Simulation summary

| compound | space group | system | method | remark | result | measured |
|---|---|---|---|---|---|---|
| potassium lithium selenide (KLiSe) | P4/nmm, No. 129 | - | PBE+D4 | - | calculated band-gap energy 2.6 eV | - |
| zinc-blende InAs | F-43m | +1.5% uniaxial strain along [111] | PET-OMat-S+D3(BJ) (machine-learned potential) | - | energy difference ΔE with respect to the unstrained lattice 1.662 meV per atom; uniaxial stress σ (positive in tension) 1.266 GPa | - |
| ordered Cd₀.₇₅Zn₀.₂₅Se₀.₅Te₀.₅ | P3m1, No. 156 | -4.5% uniaxial strain along [0001], other dimensions held | Stillinger-Weber (force field) | - | energy difference ΔE with respect to the unstrained lattice 16.12 meV per atom; uniaxial stress σ (positive in tension) -4.253 GPa | - |
| GeSb₂Se₂Te₂ | - | two-dimensional structure, +2% uniaxial strain in its plane, at right angles to a shortest lattice vector, other dimensions held | LDA | doubtful | VBM depth below vacuum 4.7 eV | - |
| 312 MAX phase Ti₃C₂Ge | - | - | PBEsol | - | average volume per atom 12 Å3/atom | - |
| niobium bismuth antimonide (Nb₆BiSb) | Pm-3, No. 200 | - | PBEsol | - | Poisson's ratio (Hill) 0.303; polycrystalline P-wave velocity 5.376 km/s; transverse wave speed cT in a polycrystalline solid 2.856 km/s; ΘD (elastic) 360.5 K | - |
| Ti₆AlSiC₄ | P-6m2, No. 187 | +1% biaxial strain in the (0001) plane | r2SCAN+D3(BJ)-ATM | - | calculated band-gap energy 0.0 eV | - |
| hafnium vanadium nitride (HfVN₂) | Pmmm, No. 47 | -2.25% biaxial strain in the (001) plane | SevenNet-0 (machine-learned potential) | - | average volume per atom 10 Å3/atom | - |
| In₂V₂O₃S₃ | C2, No. 5 | no spin | PBE | - | average volume per atom 17 Å3/atom | - |
| NaMgNdHg intermetallic | F-43m, No. 216 | - | SevenNet-l3i5 (machine-learned potential) | not the ground state | arithmetic mean of the Voigt and Reuss shear moduli 3.91 GPa; Hill Young's modulus EH 11.35 GPa; C11 37.77 GPa; C12 37.11 GPa; C44 11.50 GPa | - |
| ordered Mg₀.₅Cd₀.₅TiO₃ | R3, No. 146 | +2.4% uniaxial strain along [1-100] | PBE0 | - | calculated minimum vertical band gap 5.587 eV | - |
| molybdenum(IV) telluride (MoTe₂) | - | two-dimensional structure | r2SCAN | - | electron affinity 3.9 eV | - |
| ordered Ge₀.₅Si₂.₅N₄ | Pm, No. 6 | +1.5% biaxial strain in the (001) plane | PBEsol | - | lattice constant a 7.793 Å; b-axis length 2.983 Å; unit cell dimension c 7.665 Å; density 3.514 g cm⁻³; nearest-neighbor distance averaged over all atoms 1.748 Å; minimum first-shell distance around N 1.721 Å | - |
| disodium disulfide (NaS) | Pm-3m, No. 221 | - | PET-MAD-S 1.6 (machine-learned potential) | - | E_f -0.6 eV per atom | NaS (P-62m): formation enthalpy = -201.3 kJ/mol (298 K) |
| Mg₆N₂PSb | P4/mmm, No. 123 | -1.2% uniaxial strain along [110] | PBEsol | - | ⟨ε⊥⟩ 0.220 % | - |
| TiAg3Al8 | C222 | - | PBEsol | - | average volume per atom 18 Å3/atom | - |
| AgO₄I | I-42m, No. 121 | -0.5% biaxial strain in the (001) plane | vdW-DF-C09 | - | frequency of the lowest Γ-point optical mode (negative values denote imaginary frequencies) 72.20 cm⁻¹ | - |
| manganous sulfide (MnS) | R-3m, No. 166 | -3.6% biaxial strain in the (0001) plane, other dimensions held | PBEsol | - | maximum local spin moment 3.779 μ_B; mean biaxial stress (tension positive) -7.499 GPa | unstrained MnS (α, Fm-3m): ordered moment = 5 μB (for Mn, low temperature, neutron diffraction) |
| AlSe | C2/m | - | r2SCAN+D3(BJ) | without LO-TO splitting | ω_max(Γ) 472 cm⁻¹ | - |
| Cd₃Mn₃B₄O₁₂ | R3, No. 146 | - | PBE+U | - | maximum local spin moment 4.610 μ_B | - |
| ordered Al₀.₅In₀.₅BSb₂ | P-4m2, No. 115 | +2% biaxial strain in the (110) plane | PBE | - | lattice constant a 4.067 Å; unit cell dimension c 24.87 Å; density 5.256 g cm⁻³; nearest-neighbor distance averaged over all atoms 2.484 Å; minimum first-shell distance around In 2.819 Å; largest In–ligand distance in the first coordination shell 2.821 Å | - |
| ordered W₀.₅Mo₀.₅SSe | Pm, No. 6 | - | GFN1-xTB (tight binding) | - | average volume per atom 18 Å3/atom | - |
| potassium tantalum sulfide (KTaS₃) | R3m, No. 160 | - | PET-OMAD-S (machine-learned potential) | doubtful | arithmetic mean of the Voigt and Reuss shear moduli 45.76 GPa; Hill Young's modulus EH 116.7 GPa; C11 143.8 GPa; C12 50.56 GPa; C13 64.85 GPa; C33 129.8 GPa | - |
| ordered NiGe₀.₅Si₀.₅ | Pmc2₁, No. 26 | -0.5% uniaxial strain along [010] | PBEsol | - | lattice constant a 3.399 Å; b-axis length 5.612 Å; unit cell dimension c 5.222 Å; density 7.271 g cm⁻³; nearest-neighbor distance averaged over all atoms 2.292 Å; minimum first-shell distance around Si 2.267 Å | - |
| ordered SnS₀.₂Se₀.₂Te₀.₆ | I4mm, No. 107 | +3% biaxial strain in the (110) plane | PBE | - | calculated minimum vertical band gap 0.205 eV | - |
| magnesium zinc oxide (MgZn₂O₃) | C222, No. 21 | - | RPBE | doubtful: it includes the strain energy of another functional's geometry | E_f -1.7 eV per atom | - |
| Sn₂AsBr | Amm2, No. 38 | at 2 GPa | rVV10 | - | average volume per atom 28 Å3/atom | - |
| 4H-germanium | - | - | LDA | doubtful: the gap is so narrow that the bands may be crossed or inverted | calculated minimum vertical band gap 0.112 eV | - |
| aluminum(III) oxide (Al₂O₃) | R-3, No. 148 | - | CHGNet 0.3.0 (machine-learned potential) | - | B0 164 GPa | Al2O3 (phase not stated): bulk modulus = 252.1 GPa (adiabatic, ultrasonic) |
| SnTi₃N₄Cl₄ | Cmm2, No. 35 | - | PBE+D3(BJ) | - | density 3.679 g cm⁻³; nearest-neighbor distance averaged over all atoms 2.149 Å; lattice constant a 6.652 Å; b-axis length 7.931 Å; unit cell dimension c 7.871 Å | - |
| 1T-platinum(IV) selenide | - | +0.75% biaxial strain in the (0001) plane | PBE+D3(BJ) | - | average volume per atom 20 Å3/atom | unstrained PtSe2 (P-3m1): volume = 20.18 Å³/atom (diffraction) |
| yttrium scandium aluminum nitride (YSc₂AlN₄) | Cmme, No. 67 | - | PET-OMAD-S (machine-learned potential) | - | transverse wave speed cT in a polycrystalline solid 5.490 km/s; ΘD (elastic) 801.5 K | - |